DFT results

r2SCAN run on monoclinic Gd₁₁Y₅O₂₄ in No. 5, (211̄) surface plane, outermost layer 3 O, subsurface 3 O, 3 O, 3 O and 6 Gd, from the bulk band edges finished: electron affinity = 1.78 eV
HSE06 run on tetragonal Ag₂InBS₄ in No. 82, (110) surface plane, outermost layer AgBS₂, subsurface S, from the bulk band edges finished: electron affinity = 4.30 eV
HSE06 run on cubic Sr₂CrTaO₆ in No. 225, (110) surface plane, outermost layer half a plane of O, subsurface Sr₂CrTaO₂, from the bulk band edges finished: electron affinity = 2.89 eV
r2SCAN run on monoclinic Cu₂ZnSiSeS₃ in No. 8, (001) surface plane, outermost layer half a plane of Cu, subsurface Se, from the bulk band edges finished: electron affinity = 3.15 eV
HSE06 run on trigonal InGeTe₃ in No. 162, (0001) surface plane, outermost layer 3 Te, subsurface Ge, from the bulk band edges finished: electron affinity = 4.55 eV
HSE06 run on tetragonal lead zirconate titanate 50/50 (Pb₂ZrTiO₆) in No. 99, (110) surface plane, outermost layer Pb₂O₂, subsurface ZrTiO₄, from the bulk band edges finished: electron affinity = 1.99 eV
HSE06 run on orthorhombic Ba₂Cu₂O₅ in No. 33, (100) surface plane, outermost layer O (out of BaO), subsurface Cu, Ba (out of BaO) and O, from the bulk band edges finished: electron affinity = 2.97 eV
r2SCAN+rVV10 run on PdTe2O5 in C2/c, (110) surface, ending in Te (out of TeO2) over O, 2 O (out of TeO2) and Te, from the bulk band edges finished: electron affinity = 3.51 eV
HSE06 run on orthorhombic ZnNi₄O₅ in No. 71, (011) surface plane, outermost layer half a plane of Zn, subsurface O, from the bulk band edges finished: electron affinity = 1.62 eV
HSE06 run on tetragonal barium manganese arsenide (BaMn₂As₂) in No. 139, (001) surface plane, outermost layer half a plane of Ba, subsurface As, from the bulk band edges (remark: The ionisation energy lies outside the usual range, so it may be wrong) finished: electron affinity = 0.64 eV
HSE06 run on tetragonal BZO (BaZrO₃) in No. 140, (100) surface plane, outermost layer O, subsurface BaZrO, from the bulk band edges finished: electron affinity = 2.26 eV
HSE06 run on tetragonal Ag₂InGaTe₄ in No. 82, (001) surface plane, outermost layer half a plane of Te, subsurface AgIn, from the bulk band edges finished: electron affinity = 3.76 eV
r2SCAN run on monoclinic AgRh(SO₄)₂ in No. 12, (001) surface plane, outermost layer half a plane of Ag, subsurface O, from the bulk band edges finished: electron affinity = 3.96 eV
HSE06 run on TlZnPO4 in P21, (100) surface, ending in Tl over O, from the bulk band edges finished: electron affinity = 1.81 eV
r2SCAN+rVV10 run on GaS2 in P-1, (11-1) surface, ending in S over Ga, from the bulk band edges finished: electron affinity = 4.81 eV
HSE06 run on monoclinic GaAl₃N₄ in No. 8, (101̄) surface plane, outermost layer GaAlN₂, subsurface Al₂N₂, from the bulk band edges finished: electron affinity = 1.71 eV
r2SCAN+rVV10 run on monoclinic CdZnTeSe in No. 9, (201̄) surface plane, outermost layer CdSe, subsurface ZnTe, from the bulk band edges finished: electron affinity = 4.32 eV
HSE06 run on tetragonal germanium(II) sulfide (GeS) in No. 129, (103) surface plane, outermost layer S, subsurface Ge, from the bulk band edges finished: electron affinity = 3.67 eV [experimental value: GeS (Pnma): electron affinity = 4.11 eV (photoemission ionisation energy minus band gap)]
HSE06 run on triclinic Ge₇Si₂₅ in No. 1, (001) surface plane, outermost layer 4 Si, subsurface 4 Si, 4 Si and Ge₂Si₂, from the bulk band edges finished: electron affinity = 4.36 eV
HSE06 run on cubic Mg₃ZnO₄ in No. 221, (310) surface plane, outermost layer half a plane of Mg₂O₂, subsurface MgZnO₂, from the bulk band edges finished: electron affinity = 1.11 eV
r2SCAN+rVV10 run on hexagonal SrAs in No. 189, (101̄0) surface plane, outermost layer Sr, subsurface 2 As, Sr and Sr₂As₂, from the bulk band edges finished: electron affinity = 2.78 eV
HSE06 run on Ba3In2P4 in C2/c, (110) surface, ending in Ba over P, from the bulk band edges finished: electron affinity = 1.55 eV
r2SCAN run on Cu2GaAlSe4 in I-42m, (001) surface, ending in half a plane of Cu over 2 Se, from the bulk band edges finished: electron affinity = 4.03 eV
HSE06 run on orthorhombic Sr₅Zr₃F₂₂ in No. 18, (001) surface plane, outermost layer Sr, subsurface Sr and 2 F, from the bulk band edges finished: electron affinity = 1.42 eV
HSE06 run on trigonal Ba₃MnSn₂O₉ in No. 164, (101̄0) surface plane, outermost layer half a plane of O, subsurface BaSnO, 2 O and BaSnO, from the bulk band edges finished: electron affinity = 5.24 eV
HSE06 run on Sr3PdIrO6 in C2/c, (110) surface, ending in SrO over O, from the bulk band edges finished: electron affinity = 2.73 eV
r2SCAN+rVV10 run on orthorhombic yttrium oxide nitrate (YO(NO₃)) in No. 54, (010) surface plane, outermost layer O, subsurface N, from the bulk band edges finished: electron affinity = 5.01 eV
HSE06 run on hexagonal Li2O2 in P63/mmc, (10-12) surface, ending in O over Li, from the bulk band edges finished: electron affinity = 1.83 eV
HSE06 run on monoclinic manganese(II) tungstate (MnWO₄) in No. 13, (010) surface plane, outermost layer 2 O, subsurface Mn, from the bulk band edges finished: electron affinity = 3.19 eV
HSE06 run on orthorhombic Cd₄Te₃Se in No. 25, (010) surface plane, outermost layer CdTe, subsurface CdTe and CdTe, from the bulk band edges finished: electron affinity = 4.35 eV
r2SCAN run on monoclinic BaBi₂B₄O₁₀ in No. 14, (010) surface plane, outermost layer O (out of BaBO₂), subsurface half a plane of O, O, BaBO (out of BaBO₂) and B, from the bulk band edges finished: electron affinity = 3.03 eV
r2SCAN+rVV10 run on cubic InAl₃Sb₄ in No. 215, (100) surface plane, outermost layer In (out of InAl), subsurface 2 Sb, from the bulk band edges finished: electron affinity = 3.43 eV